Simulation summary

hexagonal Sc3Co7B2 (space group P63/mmc)
functional: r2SCAN
largest atomic magnetic moment: 1.88 Bohr magnetons
magnetization: 0.00 T
absolute spin polarisation at the Fermi level: 0.00 %
energy advantage of parallel spin alignment over the best alternative arrangement: -9 meV per magnetic atom

Sc3Al2B2 (space group Cmmm)
functional: r2SCAN+rVV10
remark: the magnetic order is undecided
largest atomic magnetic moment: 0.17 Bohr magnetons
magnetization: 0.00 T
absolute spin polarisation at the Fermi level: 0.00 %
energy advantage of parallel spin alignment over the best alternative arrangement: -6 meV per magnetic atom

orthorhombic TiV2N3 (space group Immm)
functional: r2SCAN
largest atomic magnetic moment: 1.30 Bohr magnetons
magnetization: 0.00 T
absolute spin polarisation at the Fermi level: 0.00 %
energy advantage of parallel spin alignment over the best alternative arrangement: -185 meV per magnetic atom

orthorhombic V3Si2O8 (space group Cmce)
functional: r2SCAN
largest atomic magnetic moment: 1.77 Bohr magnetons
magnetization: 0.00 T
energy advantage of parallel spin alignment over the best alternative arrangement: -118 meV per magnetic atom

CePdGa6 (space group P4/mmm)
functional: r2SCAN
remark: the magnetic order is undecided
largest atomic magnetic moment: 1.01 Bohr magnetons
magnetization: 0.08 T
absolute spin polarisation at the Fermi level: 4 %
energy advantage of parallel spin alignment over the best alternative arrangement: 2 meV per magnetic atom
observed: saturation moment per atom = 0.1375 μB (layered tetragonal, single crystal, in a saturating field, 2 K, SQUID magnetization)

tetragonal Cs2HgNiCl6 (space group I4/mmm)
functional: r2SCAN+rVV10
largest atomic magnetic moment: 1.54 Bohr magnetons
magnetization: 0.00 T
energy advantage of parallel spin alignment over the best alternative arrangement: -62 meV per magnetic atom

triclinic lithium iridate (Li2IrO3) (space group P-1)
functional: r2SCAN
largest atomic magnetic moment: 0.50 Bohr magnetons
observed: Li2IrO3 (C2/m): ordered moment = 0.4 μB (for Ir, 5.9 K, neutron powder diffraction)

triclinic CrV(P2O7)2 (space group P1)
functional: r2SCAN+U+rVV10
remark: the magnetic order is undecided
largest atomic magnetic moment: 2.40 Bohr magnetons
magnetization: 0.14 T
energy advantage of parallel spin alignment over the best alternative arrangement: 1 meV per magnetic atom

triclinic Na32Mn7GaO32 (space group P1)
functional: r2SCAN+U
remark: the magnetic order is undecided
largest atomic magnetic moment: 2.39 Bohr magnetons
magnetization: 0.24 T
energy advantage of parallel spin alignment over the best alternative arrangement: 0.0 meV per magnetic atom

triclinic Li7W5O16 (space group P-1)
functional: r2SCAN+U
largest atomic magnetic moment: 0.87 Bohr magnetons
magnetization: 0.11 T
energy advantage of parallel spin alignment over the best alternative arrangement: -10 meV per magnetic atom

2H-cuprous ferrite (space group P63/mmc)
functional: r2SCAN+U
largest atomic magnetic moment: 4.00 Bohr magnetons
magnetization: 0.00 T
energy advantage of parallel spin alignment over the best alternative arrangement: -12 meV per magnetic atom
observed: CuFeO2 (delafossite, rhombohedral, R-3m): saturation moment per atom = 1.25 μB (powder, in a saturating field, 8 K, pulsed-field magnetization); CuFeO2 (R-3m): ordered moment = 4.4 μB (for Fe, by neutron diffraction)

In6ReO12 (space group R-3)
functional: r2SCAN
largest atomic magnetic moment: 0.43 Bohr magnetons
magnetization: 0.00 T
energy advantage of parallel spin alignment over the best alternative arrangement: -1 meV per magnetic atom